DFT results

Crystal  Symmetry  Case  Theory  Remark  Highest phonon wavenumber at q = 0 (without LO–TO splitting) [cm-1]  lab value
rock-salt ZrN  Fm-3m  +4.5% shear strain between [001] and [110]  DFT-HSE06  without LO-TO splitting  512  -
monoclinic Ca3P2O8  C2/m, no. 12  -  DFT-r2SCAN  without LO-TO splitting  1097  Ca3P2O8 (R-3m): highest zone-centre phonon 1095 cm⁻¹ (powder, Raman)
tetragonal InCaSe2  P4/mmm, no. 123  -  PET-OMAD-S (machine-learned potential)  without LO-TO splitting  189  -
trigonal LaLi2AgP2  P-3m1, no. 164  -  PET-OMat-S+D3(BJ) (machine-learned potential)  without LO-TO splitting  427  -
LiMgPdSn-type CoFeMnSi  -  -  BEEF-vdW  without LO-TO splitting  324  -
tetragonal SnSi5  I-4m2, no. 119  -  GFN1-xTB (tight binding)  without LO-TO splitting  455  -
orthorhombic CdCa3O4  Pmmm, no. 47  -  MACE-MPA-0 (machine-learned potential)  without LO-TO splitting  442  -
cubic Cu4YMg  F-43m, no. 216  on the lattice of MgYCo4  HSE12s  without LO-TO splitting  206  -